r2SCAN+D3 run on tetragonal LaOCl in P4/nmm finished: energy of formation = -3.57 eV/atom; vs experimental value: formation enthalpy -3.493 eV/atom
vdW-DF-cx run on monoclinic BeAl6O10 (beryllium hexaaluminate) in P21/c, #14 finished: energy of formation = -3.14 eV/atom; vs experimental value: BeAl6O10 (phase not stated): formation enthalpy -1342.6 kcal/mol (298 K)
r2SCAN+D4 run on bunsenite (nickel oxide) finished: energy of formation = -1.20 eV/atom; vs experimental value: formation enthalpy -240.6 kJ/mol (298 K, composition NiO1.005)
SCAN run on rock-salt CsF in Fm-3m finished: volume = 26.8 Å³/atom; vs experimental value: volume 27.11 Å³/atom (diffraction)
DFT-LDA run on beta-magnesium molybdate finished: energy of formation = -2.56 eV/atom; vs experimental value: formation enthalpy -329.9 kcal/mol, or -2.384 eV/atom (298 K)
DFT-LDA run on hexagonal Gd1 Ru2 in P63/mmc, #194 finished: energy of formation = -0.24 eV/atom; vs experimental value: formation enthalpy -65.1 kJ/mol (powder, direct synthesis calorimetry)
revPBE+D3 run on orthorhombic GdMnO3 (gadolinium manganite) in Pnma, #62 finished: lattice constant a = 5.650 Å, lattice constant b = 7.611 Å, lattice constant c = 5.319 Å; vs experimental value: a = 5.318, b = 5.866, c = 7.431 Å (orthorhombic distorted perovskite (Pbnm), single crystal, Pbnm setting, on the paper's own axes)
r2SCAN-L run on Ni2P in P-62m finished: net moment = 0.00 μB/atom
HSEsol run on pyrochlore ytterbium titanate finished: volume = 11.1 Å³/atom; vs experimental value: volume 11.68 Å³/atom (diffraction)
GGA-PBEsol run on C15 NbCr2 finished: spin moment of Nb = 0.00 μB, spin moment of Cr = 0.00 μB
MS2 run on monoclinic Li(H2SeO3)(HSeO3) (lithium trihydrogen selenite) in Pc, #7 finished: lattice constant a = 5.481 Å, lattice constant b = 8.073 Å, lattice constant c = 7.165 Å, cell angle β = 123.10 degrees
rVV10 run on corundum-type Ti2O3 in R-3c finished: volume = 10.7 Å³/atom; vs experimental value: volume 10.53 Å³/atom (diffraction)
BEEF-vdW run on andradite (Ca3Fe2Si3O12) finished: volume = 11.4 Å³/atom; vs experimental value: volume 10.95 Å³/atom (200 K, diffraction)
HSE06 with spin-orbit coupling run on cubic IrSb3 (iridium triantimonide) in Im-3, #204, r²SCAN-relaxed geometry finished: calculated least direct gap = 0.69 eV
optB88-vdW run on half-Heusler TiNiSb finished: spin moment of Ti = 0.00 μB
r2SCAN with spin-orbit coupling run on monoclinic As1 I1 Se1 in P21/c, #14, after r2SCAN+rVV10 structural relaxation finished: calculated band gap = 1.55 eV
revPBE, Reuss's bound, as under hydrostatic pressure run on YCrO4 in I41/amd finished: bulk modulus = 110 GPa; vs experimental value: bulk modulus 136 GPa (zircon, powder, 300 K, high-pressure XRD)
HISS run on alpha-ThSi2-type LaSi2 in I41/amd, on the r2SCAN structure finished: calculated band gap = 0.00 eV; vs experimental value: band gap 0 eV (tetragonal, a metal, no gap)
r2SCAN+D3 run on CuAs2O4 in P42/mbc (remark: without LO-TO splitting) finished: top optical phonon = 788 cm-1; vs experimental value: highest zone-centre phonon 806.4 cm⁻¹ (tetragonal trippkeite (schafarzikite type), 295 K, Raman spectroscopy)
GGA-PBEsol run on orthorhombic calcium metagermanate perovskite finished: bulk modulus = 184 GPa; vs experimental value: bulk modulus 198 GPa (perovskite, isotropic aggregate)
rVV10 run on PdH in Fm-3m finished: energy of formation = -0.01 eV/atom
r²SCAN run on pyrite-type manganese disulfide (remark: in its own antiferromagnetic order) finished: net moment = 0.00 μB/atom
optB88-vdW run on hexagonal Ti3SiC2 (titanium silicon carbide) in P63/mmc, #194 finished: net moment = 0.00 μB/atom
PBE+D3 run on orthorhombic Lu1 Ni1 Si3 in Cmmm, #65 finished: lattice constant a = 3.851 Å, lattice constant b = 20.723 Å, lattice constant c = 3.842 Å
revPBE run on MnB4 in P21/c finished: net moment = 0.00 μB/atom
vdW-DF-cx run on half-Heusler TiPtSn finished: lattice constant a = 6.163 Å; vs experimental value: a = 6.16 Å (diffraction)
r²SCAN run on cubic YB6 (yttrium hexaboride) in Pm-3m, #221 finished: elastic constant C33 = 482 GPa, elastic constant C44 = 39.1 GPa, elastic constant C66 = 39.1 GPa
vdW-DF3-opt2 run on rock-salt TiC in Fm-3m finished: energy of formation = -0.94 eV/atom; vs experimental value: formation enthalpy -184.1 kJ/mol (NaCl type, 298 K)
r2SCAN with independent particles and G0W0's gap run on AlN (aluminum nitride), r²SCAN-relaxed geometry finished: electronic permittivity = 3.78; vs experimental value: electronic permittivity 4.6
revPBE+D3 run on KEuGeS4 in P21 finished: lattice constant a = 6.587 Å, lattice constant b = 6.409 Å, lattice constant c = 8.671 Å, cell angle β = 108.74 degrees
revPBE run on Ag8GeS6 in Pna21 (remark: it relaxed far from the starting structure) finished: lattice constant a = 15.448 Å, lattice constant b = 7.774 Å, lattice constant c = 10.947 Å; vs experimental value: a = 15.147, b = 7.47, c = 10.585 Å (298 K, powder XRD, on the paper's own axes)
revPBE+D3 run on α-manganese arsenide in P63/mmc, #194 finished: energy of formation = -0.29 eV/atom; vs experimental value: formation enthalpy -57.7 kJ/mol (NiAs type, 298 K)